compound; space group; case; theory; remark; volume [Å³ per atom]; observed
Mo3InTe3; #176; under biaxial strain of -0.5% in the (11-20) plane; PBEsol; -; 24; -
Ga5AlP4As2; #156; +0.8% strain applied along the [11-20] axis; PET-OMat-S (machine-learned potential); -; 22; -
MoPAs; Cmc21; +1.2% uniaxial strain along [100]; r2SCAN; -; 16; -
GeSi2O6; #5; under biaxial strain of -0.5% in the (001) plane; rigid-ion Morse (force field); -; 14; -
CdZn3Se4; Pmm2; +1.2% biaxial strain in the (100) plane; SevenNet-0 (machine-learned potential); -; 25; -
Mn2CoPd; #123; -; r2SCAN; -; 13; -
CaB6; #221; -; r2SCAN; -; 10; volume = 10.21 Å³/atom (diffraction)
3R-WS2; #160; -; GFN1-xTB (tight binding); -; 17; volume = 17.74 Å³/atom (diffraction)
Ga3B3N5As; Cm; +2.4% uniaxial strain along [100]; PBEsol; -; 11; -
ordered Sn0.5Ge0.5; #160; under biaxial strain of -0.8% in the (0001) plane; GFN1-xTB (tight binding); -; 28; -
scheelite-type ZrSiO4; -; under biaxial strain of +1% in the (100) plane; PBEsol; -; 10; unstrained ZrSiO4 (I41/a): volume = 9.81 Å³/atom (diffraction)
ordered CoGe0.25Si0.75; #4; +2.4% strain applied along the [010] axis; r2SCAN; -; 12; -
LuCdSn; #216; -; rSCAN; -; 26; -
NaFeV2O7; #13; -; PBE+U; -; 13; -
TiSiC2; #186; -; PBE; -; 12; -
t-Se; -; under 3 GPa; r2SCAN+D3(BJ); -; 23; Se (P3121) at ambient pressure: volume = 27.26 Å³/atom (diffraction)
IrCu5; #166; under 1.5 GPa; PBEsol; -; 13; -
LuAlO3; #160; -; MACE-MPA-0 (machine-learned potential); -; 11; -
Pb2AsNbO6; #25; -; r2SCAN; -; 15; -
CsSn2PCl6; #123; -; PBEsol; -; 31; -
AuAsS; Pnma; -; MACE-MPA-0 (machine-learned potential); doubtful: it relaxed to a cell whose proportions differ from the given one's by over 8%; 24; -
In2GaAlO4; P-31m; -1.5% biaxial strain in the (0001) plane; PET-OMAD-S (machine-learned potential); -; 12; -
face-centered cubic Tc; -; -; PBE; -; 14; Tc (P63/mmc): volume = 14.30 Å³/atom (diffraction)
MoCrS6; #6; -; PBE+D3(BJ); -; 25; -